Simulation summary

Mo₂TaNb (Fm3̄m), constrained to the NbWMo₂ lattice by PBEsol => density of states within about 0.2 eV of the Fermi level 0.565 states/eV per atom, mean Fermi velocity 8.316 10⁵ m/s
NaAu2 (P6/mmm) by PBE => density of states within about 0.2 eV of the Fermi level 0.238 states/eV per atom, mean Fermi velocity 12.80 10⁵ m/s
AlRu₂W (Fm3̄m), constrained to the NbRu₂Al lattice by AM05 => density of states within about 0.2 eV of the Fermi level 1.189 states/eV per atom, mean Fermi velocity 2.347 10⁵ m/s
Al₂RhTa (P4/mmm) by LDA => density of states within about 0.2 eV of the Fermi level 0.515 states/eV per atom, mean Fermi velocity 5.031 10⁵ m/s
metallic lithium (Fm3̄m) by PBEsol => density of states within about 0.2 eV of the Fermi level 0.496 states/eV per atom, mean Fermi velocity 7.966 10⁵ m/s, Drude plasma energy (mean over directions) 6.649 eV, resistivity times mean free path, ρλ (mean over directions) 9.340 10⁻¹⁶ Ω m² [experiment: Li (Im-3m): plasma energy 6.4 eV (Drude fit to optical data)]
titanium (Fm3̄m), biaxial ε_∥ = +0.8%, (111) plane by r2SCAN => density of states within about 0.2 eV of the Fermi level 1.584 states/eV per atom, mean Fermi velocity 3.426 10⁵ m/s, Drude plasma energy (mean over directions) 5.555 eV, Drude plasma energy (in the basal plane) 5.565 eV, Drude plasma energy (along c) 5.536 eV, resistivity times mean free path, ρλ (mean over directions) 6.043 10⁻¹⁶ Ω m² [experiment: unstrained Ti (P63/mmc): plasma energy 2.52 eV (Drude fit by eye to infrared optical constants)]
VTaNb2C4 (I-4m2) by r2SCAN => density of states within about 0.2 eV of the Fermi level 0.431 states/eV per atom, shear modulus (Hill average) 215.9 GPa, Young's modulus (Hill average) 527.6 GPa, elastic constant C11 677.2 GPa, elastic constant C12 136.9 GPa, elastic constant C13 136.6 GPa
OsO2 (P42/mnm) by PBE => density of states within about 0.2 eV of the Fermi level 0.447 states/eV per atom